compound & symmetry & system & functional & result & observed \\
\hline
CsBa2TaO5 & Immm & in the RbBa2TaO5 lattice & r²SCAN+D3(BJ)-ATM & computed minimum direct band gap 3.693 eV & - \\
CaMgPH & R-3m & (11-20) in-plane biaxial strain of +2%, no out-of-plane cell relaxation & DFT-HSE06 & computed minimum direct band gap 3.108 eV; strain energy per atom 5.519 meV per atom; half-trace of the in-plane stress tensor (compression negative) 2.285 GPa & - \\
Y2HfO5 & Cmcm & in the La2HfO5 lattice & DFT-HSE06 & computed minimum direct band gap 5.372 eV & - \\
K4CdAs2 & R-3m & - & DFT-HSE06 & computed minimum direct band gap 1.336 eV & - \\
NaYOsH6 & F-43m & at 8 GPa & DD-RSH-CAM & computed minimum direct band gap 5.205 eV & - \\
Ga2BP3 & P3m1 & (0001) in-plane biaxial strain of -2.25%, no out-of-plane cell relaxation & DFT-HSE06 & computed minimum direct band gap 1.909 eV & - \\
AsSb3Se4Te2 & Pm & - & HSE06+D3(BJ) & computed minimum direct band gap 0.483 eV; hole effective mass (harmonic mean over directions) 0.176 m₀ & - \\
MgCd2S3 & Cmc21 & - & HSEsol & computed minimum direct band gap 2.813 eV & - \\
Tl2Ga2S3Te & P3m1 & at 1.5 GPa & HISS & computed minimum direct band gap 0.931 eV & - \\
BaCaOSe & P63mc & in the BaCaOS lattice & DFT-PBEsol & computed minimum direct band gap 3.110 eV & - \\
ordered Cd0.6Mg0.4Te & R3m & - & WC & computed minimum direct band gap 1.133 eV & Cd0.6Mg0.4Te (alloy, F-43m): band gap = 2.35 eV (film, 5 K) \\
LuWN3 & P21/m & - & rev-vdW-DF2 & computed minimum direct band gap 1.191 eV & - \\
ScSbV2O8 & P2 & - & DFT-HSE06 & computed minimum direct band gap 3.629 eV & - \\
BaLaS2F & P4/nmm & (100)-plane biaxial strain: +0.5% & DFT-HSE06 & computed minimum direct band gap 1.319 eV; strain energy per atom 0.408 meV per atom; half-trace of the in-plane stress tensor (compression negative) 0.498 GPa & - \\
KIBr2 & P63/mmc & - & HISS & computed minimum direct band gap 3.454 eV; hole effective mass (harmonic mean over directions) 1.962 m₀; Voigt–Reuss–Hill shear modulus 1.24 GPa; isotropic Young's modulus in the Voigt–Reuss–Hill (VRH) scheme 3.55 GPa; second-order elastic constant C11 8.68 GPa; second-order elastic constant C12 5.48 GPa & - \\
Mg2SO & Cmmm & - & DFT-r2SCAN & computed minimum direct band gap 2.808 eV & - \\